Crystal	Space group	Case	Theory	Volume per atom [A^3/atom]	measured
NiCuAl2	P4/mmm	-	r2SCAN	12	-
Sc₂InAlO₆	R3, No. 146	at 2 GPa	PBEsol	11	-
Cu2AlGaS4	I-4	-	LDA	18	-
Ruddlesden-Popper Sr₃Fe₂O₆	-	+1.2% biaxial strain in the (110) plane	rigid-ion Morse (force field)	14	-
hafnium orthosilicate	F-43m, No. 216	-2.4% uniaxial strain along [111]	PBEsol	23	unstrained HfSiO4 (I41/amd): volume 10.73 Å³/atom (diffraction)
CaFCl	P4/nmm, No. 129	+1.5% biaxial strain in the (001) plane	LDA	16	unstrained CaFCl (P4/nmm): volume 17.23 Å³/atom (diffraction)
rock-salt lanthanum arsenide	Fm-3m, No. 225	-	PET-MAD-S 1.6 (machine-learned potential)	29	volume 29.09 Å³/atom (diffraction)
SnSi₃O₈	P3m1, No. 156	-	PET-MAD-S 1.6 (machine-learned potential)	19	-
HfSSe	P3m1, No. 156	-	PET-MAD-S 1.6+D3(BJ) (machine-learned potential)	24	-
InGa2AlO6	R3	-	PBE	11	-
NbSiC₂	P3m1, No. 156	-2.4% biaxial strain in the (0001) plane	PBE	12	-
yttria	R-3c, No. 167	+0.75% biaxial strain in the (0001) plane	PBE	15	unstrained Y2O3 (Ia-3): volume 14.81 Å³/atom (diffraction)
Ga₄PAs₃	Pm, No. 6	at 2 GPa	PBEsol	21	-
Ti₅SnN₆	C2/m, No. 12	-	PBEsol	10	-
Zr₂SnGeO₈	I-42m, No. 121	-	MACE-MPA-0 (machine-learned potential)	11	-
ScGe₂SbTe₅	P3m1, No. 156	at 2 GPa	LDA	27	-